First-principles data

With r2SCAN, we obtain for alpha-PbO2-type magnesium fluoride(021) surface a surface energy per unit area of 0.88 J/m².

With r2SCAN, we obtain for O₁₄PbTi₃Y₄(20-25) surface in No. 166 (remark: may be polar) a surface energy per unit area of 1.25 J/m².

With HSE06, we obtain for B₂GaLuO₆ in No. 148 a computed band gap of 6.83 eV.

Calculations on Co₂Fe in No. 139 with OFR2 yield a mass density of 8.78 g/cm³ and a density of states at the Fermi level of 0.67 per eV per atom.

Calculations on hafnium germanate in No. 88 with G0W0 with the Bethe-Salpeter equation (from r2SCAN) (remark: estimated for the indirect exciton, with the direct one at 6.42 eV) yield a computed optical energy gap from BSE on top of G0W0 of 6.31 eV.

With r2SCAN, we obtain for interstitial P in TiV2C2 in Immm an E_bind (single P interstitial) of 0.06 eV, a change in cell volume induced by one extra phosphorus atom of 10.5 Å³ and a change in total cell magnetisation on addition of one phosphorus atom of 0.00 Bohr magnetons.

Calculations on ordered CuIn₀.₅Al₀.₅Se₂ in No. 82 with r2SCAN+rVV10 yield a shear modulus of elasticity of 26 GPa and a Young modulus of 70 GPa.

Calculations on As₂CaNi₂ in No. 139 with r2SCAN+rVV10 yield a net magnetic moment μ of 0.00 μB/atom.

With r2SCAN, we obtain for SrLa2O4 in Pnma a shear modulus of elasticity of 43 GPa and a Young modulus of 111 GPa.

Calculations on MgPt₂Sc₃(001) surface in No. 26 with r2SCAN yield a surface energy per unit area of 1.27 J/m².

With r2SCAN, we obtain for Al₆ClN₂Zr₁₀ in No. 12 (nonmagnetic calculation) a mass density of 5.46 g/cm³, an E_coh of 5.47 eV/atom and a density of states at the Fermi level of 0.657 per eV per atom.

With r2SCAN+U, we obtain for Cr₃Li₄Nb₂O₁₆Ti₃ in No. 8 (remark: the magnetic order is undecided) a largest local moment of 2.41 Bohr magnetons, a μ0M of 0.16 T and an energy gain of the FM state over the most stable alternative spin configuration of -18 meV per magnetic atom.

Calculations on Ruddlesden-Popper Ba₂S₄Zr with r2SCAN+rVV10 yield a volume of 27.7 Å3/atom.

With r2SCAN+rVV10, we obtain for magnesium bromide in No. 164 a ΔEf of -1.71 eV/atom. Experiment gives it a formation enthalpy of -524.26 kJ/mol (hexagonal, 298.15 K).

With r2SCAN, we obtain for Cs₃IO₅(111) surface in No. 63 an ionisation energy of 3.59 eV.

Calculations on Bi₅NaO₁₈Ta₄ in No. 8 with r2SCAN+rVV10 yield a ΔEf of -2.37 eV/atom.

With r2SCAN, we obtain for a neutral Mo vacancy in Ba₃Mo₂O₉ in No. 167 a vacancy-induced Δμ_tot of 0.00 Bohr magnetons.

With r2SCAN, without spin-orbit coupling, averaged at 300 K, over all directions, we obtain for Ag₂₄F₈OS₇ in No. 146 an average hole effective mass of 2.03 m₀.

With r2SCAN+rVV10, we obtain for vanadium monotelluride in No. 129 a computed band gap of 0.20 eV.

With r2SCAN, we obtain for the (301) surface of Mo2MnB2 in P4/mbm a surface energy per unit area of 3.24 J/m².

Calculations on I₃Sc₂ in No. 12 with vdW-DF3-opt2 yield a net magnetic moment μ of 0.00 μB/atom.

With r2SCAN, we obtain for Re₂TaTi₆ in No. 12 a ΔEf of -0.25 eV/atom.

Calculations on SrGa2Ge2O8 in C2/c with HSE06 yield a computed band gap of 5.18 eV.

With r2SCAN, we obtain for Ba8Zn7Tc(CO3)8F16 in P-6 a ΔEf of -2.51 eV/atom.

With r2SCAN, we obtain for Li2ZnSnS4 in I-4 a bulk modulus B of 43 GPa.

With r2SCAN, we obtain for CdGd₂Pt₂(100) surface in No. 127 a surface energy per unit area of 1.18 J/m².

Calculations on barium nickel tungstate(111) surface in No. 225 (atoms: as cut) with r2SCAN+rVV10 yield an E_vac − E_VBM (semilocal DFT) of 3.93 eV and a semi-local DFT electron affinity (EA) of 0.89 eV.

Calculations on BGe₃V₅(10-10) surface in No. 193 with RPBE yield a RPBE E_ads(H₂, molecular) of -0.21 eV.

Calculations on In3S4 in I-43m with r2SCAN yield a volume of 22.8 Å3/atom. When In3S4 (Fd-3m) is measured, the volume is 22.02 Å³/atom (diffraction).

Calculations on thorium oxytelluride in No. 129 with HSE06 yield a computed minimum vertical gap between the valence and conduction bands of 1.42 eV. In experiments on it, the optical gap is 1.45 eV (at an unstated temperature, by optical absorption, on a single crystal).

With r2SCAN, we obtain for Ni₅Si₃Th(301) surface in No. 62 (nonmagnetic calculation) a surface energy per unit area of 1.94 J/m².

With the study of adsorption in HSE06 (starting from r2SCAN+rVV10's structures), we obtain for ordered Cd₀.₇₅Zn₀.₂₅Te(102) surface in No. 121 a HSE06 ΔE_ads(O) of 2.10 eV, a HSE06 ΔE_ads(S) of 0.79 eV and a HSE06 adsorption energy of O relative to that of S of 1.31 eV.